Calculated properties

| crystal | space group | functional | remark | ΔE$_{f}$ [eV/atom] | experimental value |
|---|---|---|---|---|---|
| BaYBS$_{4}$ | C2/m | PBEsol | - | -1.58 | - |
| SnSTe | P6$_{3}$mc | r2SCAN+rVV10 | - | -0.28 | - |
| In2AlGaS4 | Cm | LDA | - | -0.77 | - |
| Pb3Sn3S4Se2 | P3m1 | mBEEF | doubtful: it includes the strain energy of another functional's geometry | -0.42 | - |
| kesterite BeCu$_{2}$SnS$_{4}$ | - | r2SCAN | - | -0.64 | - |
| Sc$_{2}$RuPd | P4/mmm | r2SCAN | - | -0.87 | - |
| ordered Hf$_{0.25}$Zr$_{0.75}$Pt$_{2}$ | Immm | HSE06 | - | -1.19 | - |
| Ti$_{2}$Cu | P2$_{1}$/m | optB86b-vdW | doubtful: it includes the strain energy of another functional's geometry | -0.06 | Ti2Cu (I4/mmm): formation enthalpy = -24.6 kJ/mol, or -0.08499 eV/atom (calorimetry) |
| TiFe2Al | Fm-3m | rSCAN | doubtful: it includes the strain energy of another functional's geometry | -0.27 | - |
| Rb$_{2}$TlGaSe$_{6}$ | Cm | PET-OMat-S (machine-learned potential) | doubtful: it relaxed to a cell whose proportions differ from the given one's by over 8% | -0.49 | - |
| W2SeS2Te | Cm | SCAN | doubtful: it includes the strain energy of another functional's geometry | -0.53 | - |
| Cr$_{6}$Al$_{2}$GaC$_{3}$ | C2/m | HSE06 | doubtful | 0.09 | - |
| NaSr$_{2}$SbO | P4/mmm | MACE-MPA-0 (machine-learned potential) | - | -1.63 | - |
| Hf$_{3}$ZnAl$_{3}$Si$_{2}$ | P-62m | PET-OMat-S (machine-learned potential) | - | -0.45 | - |
| Ba2Al3Ge | P-6m2 | revTPSS | doubtful: it includes the strain energy of another functional's geometry | -0.32 | - |
| ZnPbBiSb | Cc | r2SCAN | - | 0.03 | - |